Calculated properties

Within r²SCAN, FeSi-type ruthenium monosilicide [No. 198] is found to have a calculated width of the largest electronic gap close to EF of 0.300 eV and a calculated occupied-unoccupied gap of 0.300 eV. As measured, RuSi (P213) has a band gap of 0.26 eV (electrical transport).
GeSi [No. 166] was studied in PBE0, where its calculated width of the largest electronic gap close to EF equals 1.790 eV and its calculated occupied-unoccupied gap equals 1.790 eV. Experimentally, Si0.5Ge0.5 (alloy, amorphous) has an optical gap of 1.43 eV (film, hydrogenated a-Si,Ge:H, about 50 at.% Ge, magnetron sputtered, Tauc plot).